Computed values

## Ni4B3 in C2/c, (110) surface, no spin
RPBE results
E_surf: 1.8 J/m^2

## tetragonal Pd4Ca2As3 in I-4m2, (116) surface plane
PBEsol results
E_surf: 1.0 J/m^2

## rhombohedral ordered ZnTe0.5Se0.5 in R3m
r2SCAN+rVV10 results
density: 5.55 g/cm³
energy relative to competing phases: 31 meV/atom
cohesive energy of the solid: 2.79 eV atom⁻¹

## monoclinic Sc3SbTe3 in P21/m
r2SCAN+rVV10 results
density: 5.29 g/cm³
energy relative to competing phases: 39 meV/atom
cohesive energy of the solid: 4.59 eV atom⁻¹
density of states at the Fermi level: 0.08 per eV per atom

## VTe2 in C2/m
r2SCAN+rVV10 results
density: 6.55 g/cm³
energy relative to competing phases: 99 meV/atom
cohesive energy of the solid: 3.76 eV atom⁻¹
density of states at the Fermi level: 0.47 per eV per atom

## Ir2Pb2O7 pyrochlore
r2SCAN results
magnetic moment per atom: 0.0 μB per atom

## monoclinic AuAgTe in C2/m
r2SCAN results
magnetic moment per atom: 0.0 μB per atom

## B1 hafnium nitride
r2SCAN+rVV10 results
elongation of the Wulff polyhedron: 1
flatness of the minimum-surface-energy crystal shape: 1
relative area of the most exposed facet family in the Wulff construction: 61 %
mean specific surface energy of the Wulff polyhedron: 2.132 J/m^2
formation energy of a 5 nm nanoparticle: -1.763 eV atom⁻¹
equilibrium crystal shape (ECS) sphericity Ψ: 0.89

## tetragonal SnMnCdO4 in P4122
HSE06 results
magnetic moment per atom: 0.0 μB per atom

## rhombohedral Ba3InB3O9 in R-3
HSE06 results
calculated bandgap: 5.5 eV

## cubic Mn7CaO12 in Im-3
r2SCAN results
magnetic moment per atom: 1.4 μB per atom

## tetragonal Ga2TiMg in P4/mmm, (100) surface plane
r2SCAN results
E_surf: 1.2 J/m^2

## rhombohedral CuZr4O2 in R-3m
r2SCAN results
G-modulus: 79 GPa
E-modulus: 203 GPa

## monoclinic InCd2CuSe4 in Cm
HSE06 results
calculated minimum direct band gap: 0.70 eV
calculated Eg (with SOC): 0.66 eV
experiment: InCd2CuSe4 (alloy, F-43m): band gap = 1.05 eV

## orthorhombic Ta6BaO16 in Amm2, (013) surface plane
r2SCAN results
E_surf: 1.1 J/m^2

## orthorhombic Ga2Ni2Sr in Fddd
r2SCAN results
calculated bandgap: 0.0 eV